First-principles data

CoMgO<sub>2</sub> [P3m1, trigonal] was studied in rigid-ion Morse (force field) (remark: not the ground state), where its min. optical phonon freq. at Γ (imag. as negative) equals 88.95 cm⁻¹.
Within PBEsol, a two-dimensional (2D) nanosheet of MoW<sub>2</sub>S<sub>6</sub> (+4.8% uniaxial strain along the shortest lattice vector, other dimensions fixed) is found to have an electron band mass of 0.33 m_0.
Ni<sub>3</sub>PtGeSi<sub>3</sub> [Pm, monoclinic] (under biaxial strain of -0.8% in the (001) plane) was studied in PBE, where its longest Si–X distance (X = first-shell neighbor) equals 2.829 angstrom and its out-of-plane strain ε<sub>⊥</sub> for the (001) orientation equals 0.868 %.
Within PBEsol, NdFeNi4 [P-6m2] (uniaxial [0001] strain of -3.6%, laterally clamped) is found to have a total magnetic moment per atom of 1.1 μ_B/atom. As measured, unstrained NdFeNi4 (alloy, P6/mmm) has a saturation moment per atom of 1.217 μB (4.2 K, magnetization).
Within LDA, ReTaS<sub>3</sub>Te [P3m1, trigonal] (remark: doubtful: it includes the strain energy of another functional's geometry) is found to have an E<sub>f</sub> of -0.6 eV/atom.
Within revPBE+D3(BJ), Ge<sub>2</sub>N<sub>2</sub>O [Cmc2<sub>1</sub>, orthorhombic] is found to have an electron band mass of 0.34 m_0.
BaSr2Ti3O9 [P-3m1] (+2% biaxial strain in the (0001) plane) was studied in PBE, where its lattice parameter a equals 5.733 angstrom, its lattice parameter c equals 6.801 angstrom, its theoretical density equals 5.148 g/cc, its mean NN distance equals 2.161 angstrom, its shortest O–neighbor distance in the first coordination shell equals 2.002 angstrom and its longest O–X distance (X = first-shell neighbor) equals 2.012 angstrom.
ScLiCu<sub>2</sub>F<sub>6</sub> [Fm-3m, cubic] (pressure: 6 GPa) was studied in PBE, where its average volume per atom equals 11 Å³/atom.
AlScSnO<sub>4</sub> [R3m, rhombohedral] (pressure: 4 GPa) was studied in PBEsol, where its average volume per atom equals 12 Å³/atom.
CuMgCaO<sub>3</sub> [Imm2, orthorhombic] (pressure: 12 GPa) was studied in PBEsol, where its N(E) within ~0.2 eV of E<sub>F</sub> equals 0.114 states/eV per atom.
ordered Cd<sub>0.25</sub>Hg<sub>0.75</sub>Te [P-4m2, tetragonal] (+3% [100]/[001] shear strain) was studied in PBEsol (remark: without LO-TO splitting), where its top zone-centre optical mode equals 146 cm⁻¹.
Within HSE06@PBE, a two-dimensional (2D) nanosheet of Ga<sub>3</sub>TeS<sub>2</sub> (uniaxial strain of +0.75% in the sheet plane, transverse to the shortest primitive vector) is found to have an EA of 3.7 eV.
Within PBEsol, CdSe [P6<sub>3</sub>/mmc, hexagonal] (lattice fixed to that of CdS) (remark: doubtful: the gap is so narrow that the bands may be crossed or inverted) is found to have a computed band gap of 0.0 eV. In experiments on unstrained CdSe (hexagonal (α)), the band gap is 1.7 eV (direct).
Within PBE, AlGa5P6 [Cm] (+1% biaxial strain in the (100) plane) is found to have a longest P–X distance (X = first-shell neighbor) of 2.402 angstrom and an out-of-plane strain ε<sub>⊥</sub> for the (100) orientation of -0.418 %.
ZnMg<sub>5</sub>O<sub>6</sub> [C2/m, monoclinic] was studied in PBEsol (remark: without LO-TO splitting), where its top zone-centre optical mode equals 628 cm⁻¹.
Within rigid-ion Morse (force field), B1 ZnO (under biaxial strain of +1.5% in the (001) plane) is found to have an elastic strain energy of 4.178 meV/atom and a mean in-plane stress σ<sub>∥</sub> (positive = tensile) of 4.717 GPa.